Simulation summary

Calculations on VZn (P4/nmm) with r²SCAN yield a shear modulus of 57 GPa and a Young's modulus E of 147 GPa.
Calculations on MgSi4C4O (P-3m1) with r²SCAN+rVV10 yield a shear modulus of 177 GPa and a Young's modulus E of 413 GPa.
Calculations on alpha-HfNBr with r²SCAN yield a shear modulus of 25 GPa and a Young's modulus E of 59 GPa.
With r²SCAN, we obtain for Y4NiS3 (P2/c) a shear modulus of 47 GPa and a Young's modulus E of 119 GPa.
With r²SCAN+rVV10, we obtain for anti-ThCr2Si2-type Gd2BiO2 a shear modulus of 38 GPa and a Young's modulus E of 98 GPa.
With r²SCAN+rVV10, we obtain for Y4N3 (R-3m) a shear modulus of 65 GPa and a Young's modulus E of 164 GPa.
Calculations on NiTi(PO4)2 (Pnnm) with r²SCAN+U yield a shear modulus of 74 GPa and a Young's modulus E of 178 GPa.
Calculations on Cs2NaYH3F3 (P4/mmm) with r²SCAN yield a shear modulus of 17 GPa and a Young's modulus E of 41 GPa.
Calculations on SrNbO3 (Cmcm) with r²SCAN yield a shear modulus of 81 GPa and a Young's modulus E of 208 GPa.
With r²SCAN, we obtain for TiGe2O4 (P4_2/mbc) a shear modulus of 30 GPa and a Young's modulus E of 81 GPa.
With r²SCAN, we obtain for HfZr2Ru2Pd2 (I4/mmm) a shear modulus of 73 GPa and a Young's modulus E of 194 GPa.
Calculations on MoNiB (Pnma) with r²SCAN yield a shear modulus of 164 GPa and a Young's modulus E of 417 GPa.
Calculations on Ba2IrTaO6 (Fm-3m) with r²SCAN yield a shear modulus of 96.5 GPa and a Young's modulus E of 247 GPa.
With r²SCAN, we obtain for MnFe3GeTe2 (P6_3/mmc) a shear modulus of 24 GPa and a Young's modulus E of 65 GPa.
With r²SCAN, we obtain for NaTi2Ta4Bi2 (I4/mmm) a shear modulus of 30 GPa and a Young's modulus E of 79 GPa.
With r²SCAN, we obtain for BeGaAl2GeN5 (Cmc21) a shear modulus of 130 GPa and a Young's modulus E of 322 GPa.
With GGA-PBEsol, we obtain for Pt6Sn5 (C2/c) a shear modulus of 47 GPa and a Young's modulus E of 128 GPa.
Calculations on HfZrWC3 (P6_3mc) with r²SCAN yield a shear modulus of 206 GPa and a Young's modulus E of 499 GPa. As measured, HfZrWC3 (alloy, Fm-3m) has a Young's modulus of 443 GPa (ultrasonic).
Calculations on BaMg2Bi2 (P-3m1) with r²SCAN yield a shear modulus of 24 GPa and a Young's modulus E of 59 GPa.
With r²SCAN, we obtain for Mg3Ni7B2 (R-3m) a shear modulus of 71 GPa and a Young's modulus E of 183 GPa.
With r²SCAN+U, we obtain for Han blue (BaCuSi4O10) a shear modulus of 30 GPa and a Young's modulus E of 81 GPa.
Calculations on NiSi2 (Fm-3m) with DFT-LDA yield a shear modulus of 55 GPa and a Young's modulus E of 148 GPa.
Calculations on Pd11Au2Hg2InSb2 (Cmmm) with r²SCAN yield a shear modulus of 30 GPa and a Young's modulus E of 84 GPa.
Calculations on In8Al8SbAs15 (P222_1) with r²SCAN+rVV10 yield a shear modulus of 35 GPa and a Young's modulus E of 90 GPa.